1. rock-salt PbSe [Fm-3m]: r2SCAN lattice constant a 6.179 Å, density 8.057 g/cm³, mean distance to the nearest neighbour 3.089 Å, mean distance from Pb to its 6 nearest neighbours 3.089 Å [expt.: a = 6.12 Å (rock-salt, 300 K), density = 8.269 g/cm³ (clausthalite, X-ray)]
2. rutile GeO2 [P42/mnm], -2.4% biaxial strain in the (001) plane: PBEsol lattice constant a 4.324 Å, lattice constant c 2.934 Å, density 6.335 g/cm³, mean distance to the nearest neighbour 1.865 Å, shortest distance from Ge to its first shell of neighbours 1.865 Å, longest distance from Ge to its first shell of neighbours 1.890 Å [expt.: unstrained GeO2 (P42/mnm): a = 4.395, c = 2.86 Å (X-ray diffraction); unstrained GeO2 (α, tetragonal, P42/mnm): density = 6.239 g/cm³ (293 K)]